First-principles data

With DFT (LDA), we obtain for In substituting for Ga (next to 3 As and 1 P) in GaAlPAs (space group P3m1) (1 in 8) (remark: doubtful: it includes the strain energy of another functional's geometry) a substitution energy of 0.49 eV.

With PET-OMat-S+D3(BJ) (machine-learned potential), we obtain for a sheet of WMoS3Te (space group Pm) (1 layer) an energy of formation of -0.66 eV/atom.

Experiment gives VTe2 (C2/m) a volume of 24.47 Å³/atom (diffraction). With rev-vdW-DF2, we obtain for 2H-vanadium ditelluride a volume of 25.1 Å³/atom.

With PET-OMat-S+D3(BJ) (machine-learned potential), we obtain for Sn<sub>3</sub>S<sub>2</sub>Se<sub>4</sub> (space group Cm, #8) a volume of 24.8 Å³/atom.

With vdW-DF-cx, we obtain for an ultrathin sheet of aluminum chloride (space group C2/m, #12) (1 layer) a calculated band gap of 5.41 eV.

Calculations on a neutral Ti<sub>Mo</sub> center in MoTi (space group Pm-3m, #221) (32-atom cell) with DFT-PBE yield a density of states within about 0.4 eV of the Fermi level of 1.448 states/eV per atom.

With revPBE, we obtain for CdZnSSe(11-20) (space group P3m1, #156) (8.2 Å film) an electron affinity of 3.93 eV.

With rev-vdW-DF2, we obtain for the (11-20) surface of Pb2SSe (space group R-3m) (8.6 Å film) an ionization energy of 4.65 eV.

Calculations on Cd<sub>2</sub>STe (space group Pmn2<sub>1</sub>, #31) with HSE06@PBE yield a calculated band gap of 1.04 eV.

Calculations on a neutral Sb-on-Te antisite (next to 1 Bi and 2 Sb) in a sheet of BiSbSTe2 (20-atom cell) with DFT (LDA) yield a calculated widest gap near the Fermi level of 0.623 eV and a calculated gap between filled and empty levels of 0.000 eV.

Calculations on Pt<sub>2</sub>GeSi(100) (space group Pmma, #51) (9.8 Å film) with SevenNet-l3i5 (machine-learned potential) yield a surface energy of 0.69 J/m2.

With WC, we obtain for the (001) surface of K (space group Im-3m) (13.0 Å film) a density of states within about 0.2 eV of the Fermi level of 0.806 states/eV per atom.

Calculations on an ultrathin sheet of Fe<sub>8</sub>S<sub>4</sub>Te<sub>3</sub>Se with rSCAN (remark: doubtful: it includes the strain energy of another functional's geometry) yield an energy of mixing from Fe2SSe and Fe2STe as such sheets of -0.304 meV/atom.

With DFT-PBEsol, we obtain for a neutral v<sub>S</sub> center (site 1 of 2) in Pb<sub>5</sub>S<sub>4</sub>Se (space group C2/m, #12) (30-atom cell, from the pure elements) a defect formation energy of 2.10 eV.

With DFT-PBEsol, we obtain for a neutral H<sub>i</sub> center in L11 NiCu (32-atom cell) a largest spin moment on one atom of 0.005 μB.

Calculations on Mg<sub>3</sub>ZnO<sub>4</sub>(110) (space group P4/mmm, #123) (6.3 Å film) with DFT-PBEsol yield a surface energy of 0.94 J/m2.

With DFT-HSE06, we obtain for a (110) film of AgCl (about 10 Å thick) an electron affinity of 4.01 eV.

When bulk SiO2 (quartz, P3121) is measured, the band gap is 9.0 eV (approximate). With DFT (LDA), we obtain for alpha-quartz silica(0001) (space group P3<sub>2</sub>21, #154) (7.4 Å film) a calculated band gap of 3.44 eV.

Calculations on an In<sub>Si</sub> center in Ge<sub>3</sub>SiO<sub>8</sub> (space group P2/m, #10) (1 in 4) with DFT-PBE yield a substitution energy of 5.15 eV.

With rev-vdW-DF2, we obtain for WMoS<sub>4</sub> (space group Pmmn, #59) (remark: doubtful) a mean electron mass of 0.68 m_e.

With PBE+D3(BJ), we obtain for InGaSe<sub>2</sub> (space group P6<sub>3</sub>mc, #186) a hole mass (harmonic mean over directions) of 0.136 m_e, a shear modulus (Hill average) of 16.27 GPa, a Young's modulus (Hill average) of 41.06 GPa, an elastic constant C11 of 74.45 GPa and an elastic constant C12 of 22.09 GPa.

Calculations on KMgAs(100) (space group P4/nmm, #129) (9.2 Å film) with RPBE yield an electron affinity of 1.99 eV.

Calculations on TiTaO<sub>4</sub>(110) (space group I4<sub>1</sub>md, #109) (9.5 Å film) with DFT-PBE yield an ionization energy of 4.38 eV.

Calculations on a Sn<sub>Si</sub> center in CaF2-type nickel disilicide (1 in 16) with DFT-PBE yield a substitution energy of 1.26 eV.